Calculated properties

TiMo2CN2 (space group Cm)
functional: AM05
DOS within ~0.2 eV of E_F: 0.190 states/eV per atom

BaHfN2 (space group I-42d)
functional: RS-DDH
calculated energy band gap: 3.30 eV
expt.: BaHfN2 (P4/nmm): band gap 2.17 eV (polycrystal, optical absorption edge)

ordered AgIn0.5Ga0.5Te2 (space group I-4)
functional: GW (G0W0 from HSE06)
calculated E_g (direct): 1.344 eV
expt.: AgIn0.5Ga0.5Te2 (alloy, I-42d): band gap 1.12 eV (film, 295 K, optical absorption edge)

AgAlSeS (space group Cc)
functional: GGA-PBEsol
formation enthalpy: -0.67 eV/atom

Cu5Sn (space group C2)
functional: r²SCAN
DOS within ~0.2 eV of E_F: 0.276 states/eV per atom

TiNbSe4 (space group P2/m), biaxially strained by +2% in the (001) plane
functional: optB88-vdW
DOS within ~0.2 eV of E_F: 0.589 states/eV per atom
strain energy per atom: 7.478 meV atom⁻¹
avg. in-plane stress (+ = tension): 2.539 GPa

ordered In0.6Ga0.4P0.4Sb0.6 (space group R3m)
functional: GAM
remark: without LO-TO splitting
top zone-centre optical mode: 324 1/cm

Ba2Sr2Li3AgAs4 (space group Imm2)
functional: r²SCAN
remark: doubtful
static k value: 21.2

FePtNi2 (space group P4/mmm)
functional: SCAN
DOS within ~0.2 eV of E_F: 0.532 states/eV per atom
mean magnitude of the group velocity on the Fermi surface: 3.978 10⁵ m/s
spin polarization near E_F: -62.46 %
maximum local spin moment: 3.341 μ_B

La4CSeS2 (space group P2/m)
functional: HISS
calculated energy band gap: 0.00 eV

LiAuSi2 (space group P-6m2)
functional: HSE
formation enthalpy: 0.51 eV/atom

NbReMo2Se8 (space group Pmm2), biaxially strained by +1.5% in the (010) plane
functional: rVV10
DOS within ~0.4 eV of E_F: 0.466 states/eV per atom
strain energy per atom: 4.933 meV atom⁻¹
avg. in-plane stress (+ = tension): 2.486 GPa